| compound | symmetry | system | functional | remark | result | experiment |
|---|---|---|---|---|---|---|
| SnS | Fm3̄m | constrained to the PbS lattice | GGA-PBE | - | arithmetic mean of the Voigt and Reuss shear moduli 26.92 GPa; E_VRH 65.48 GPa; elastic stiffness constant C11 89.52 GPa; elastic stiffness constant C12 12.93 GPa; elastic stiffness constant C44 21.20 GPa; isotropic Poisson ratio (VRH) 0.216 | SnS (Pnma): shear modulus = 23.1 GPa (at room temperature, from the speeds of sound, on a sintered polycrystal); unstrained SnS (Pnma): Young's modulus = 39.6 GPa (ultrasonic pulse echo), Poisson's ratio = 0.37 (ultrasonic pulse echo) |
| Lu2TaNbO8 | C2 | - | B3LYP | - | calculated band gap 5.5 eV | - |
| Cd₂SSe | P3m1 | +1% biaxial strain in (0001), no Poisson relaxation | GGA-PBEsol | - | electron band mass 0.07 m_e | - |
| In4AlN2As3 | C2 | - | LAK | doubtful: it includes the strain energy of another functional's geometry | formation enthalpy -0.3 eV/atom | - |